formula	space group	case	theory	remark	result	measured
orthorhombic AgInSTe	I212121	-2.25% uniaxial strain along [010]	HSE06@PBE	-	calculated band gap 0.96 eV	-
rhombohedral ordered Hg0.5Zn0.5S0.5Se0.5	R3m	at 4 GPa	Stillinger-Weber (force field)	-	lowest q = 0 optical phonon frequency ν_opt (minus sign if imaginary) 74.93 cm⁻¹	-
monoclinic CoCuNi2	C2/m	-	GGA-PBEsol	-	atomic volume 10.6 Å3/atom	-
Mn2RhC2	Cmcm	-	GGA-PBE	-	atomic volume 9.9 Å3/atom	-
hexagonal Cu2MgO4V	P-6m2	-0.5% biaxial strain in the (0001) plane	GGA-PBE	-	atomic volume 11.6 Å3/atom	-
rhombohedral GeMg2O6Ti	R3	-1% biaxial strain in the (0001) plane	rigid-ion Morse (force field)	-	atomic volume 10.1 Å3/atom	-
TiTaO4	Pmn21	+2% biaxial strain in the (100) plane	GGA-PBE	-	distance from oxygen to the furthest atom in its first coordination sphere 2.159 Å; lattice strain perpendicular to the (100) planes -1.439 %	-
luzonite-type Ga0.75In0.25N	-	-	revPBE	-	E_form -0.28 eV per atom	-
tetragonal Ca2O6SnTa	P4/mmm	at 10 GPa	PET-OMat-S (machine-learned potential)	-	atomic volume 12.7 Å3/atom	-
InS	-	sheet, +3.2% uniaxial strain in its plane, at right angles to a shortest lattice vector, other dimensions held	LDA	-	ionisation energy 6.46 eV	-
tetragonal ordered Hf0.5Zr0.5N	P4/mmm	-	GGA-PBEsol	-	electronic DOS in a window of about ±0.2 eV centered on the Fermi energy 0.300 states/eV per atom; mean Fermi velocity ⟨v_F⟩ 10.43 10⁵ m/s; G_H 167.3 GPa; aggregate Young's modulus Y (VRH) 417.8 GPa; C11 496.7 GPa; C12 234.8 GPa	-
rock-salt VN	Fm-3m	on the lattice of TiN	GGA-PBEsol	doubtful: the cell's symmetry or starting geometry may have kept it from a lower structure	bulk modulus B_0 224 GPa	VN (Fm-3m): bulk modulus 268 GPa (single crystal, film, Voigt-Reuss-Hill average of measured single-crystal elastic constants)